Calculated properties

formula  symmetry  case  functional  result  observed
Mg2MnTaO6  P1  -  r2SCAN+U  √⟨u²⟩ per Cartesian component for Mg at 298 K 0.074 Å; √⟨u²⟩ per Cartesian component for Mn at 298 K 0.060 Å; √⟨u²⟩ per Cartesian component for Ta at 298 K 0.055 Å; √⟨u²⟩ per Cartesian component for O at 298 K 0.072 Å  -
Rb6InS4  P6_3mc  -  r2SCAN+rVV10  principal component of the electric field gradient at the indium site 1.56 ×10²¹ V/m²; quadrupole asymmetry parameter for indium 0.02; magnitude of the In quadrupole coupling constant 29.1 MHz; frequency of the uppermost In NQR line 4.85 MHz  -
chalcopyrite copper aluminium ditelluride  -  structure from r2SCAN with the rVV10 vdW correction  G0W0 from r2SCAN  calculated minimum direct band gap 2.39 eV  band gap = 2.06 eV
HfPd6Au2  C2/m  197Au Mössbauer spectrum  r²SCAN  quadrupole splitting ΔEQ of Au -1.14 mm/s; principal component of the electric field gradient at the gold site -10.7 ×10²¹ V/m²; quadrupole asymmetry parameter for gold 0.04  -